Calculated properties

Task: estimate the r²SCAN+rVV10 result for Pd3Te2 (space group Pnn2).
Answer: E_f -0.32 eV atom⁻¹

Q: What does r²SCAN give for the Ba-In-Al-Sn compound BaIn2AlSn (space group I4mm)?
A: The E_f is -0.42 eV atom⁻¹.

Q: What does r²SCAN give for WMo2N6 (space group P63/mmc)?
A: The E_f is -0.39 eV atom⁻¹.

Q: What does r²SCAN give for NaSi2N3 (space group Cmc2_1)?
A: The E_f is -1.22 eV atom⁻¹.

Q: What does r²SCAN give for the hafnium platinum silicide HfPtSi (space group Pnma)?
A: The E_f is -1.16 eV atom⁻¹.

Task: estimate the r²SCAN result for YFe3Si2 (space group P63/mmc).
Answer: E_f -0.49 eV atom⁻¹

Q: What does r²SCAN+rVV10 give for Hf2PNS (space group R-3m)?
A: The E_f is -1.66 eV atom⁻¹.

Q: What does r²SCAN+U give for rhombohedral lanthanum orthochromite?
A: The E_f is -3.20 eV atom⁻¹.
When LaCrO3 (Pnma) is measured, the formation enthalpy is -1536 kJ/mol, or -3.184 eV/atom (298.15 K, from solid-state cell emf measured at 875-1175 K).

Task: estimate the r²SCAN+rVV10 result for the cesium bismuth selenide CsBiSe2 (space group C2/c).
Answer: E_f -0.84 eV atom⁻¹

Task: estimate the r²SCAN result for the Ni-Pd-Hg compound NiPd5Hg4 (space group P4/mmm).
Answer: E_f -0.16 eV atom⁻¹

Task: estimate the r²SCAN result for Cu4GeO4 (space group C2/m).
Answer: E_f -0.92 eV atom⁻¹

Task: estimate the r²SCAN+rVV10 result for the silver zinc antimonide Ag2ZnSb (space group P-3m1).
Answer: E_f 0.01 eV atom⁻¹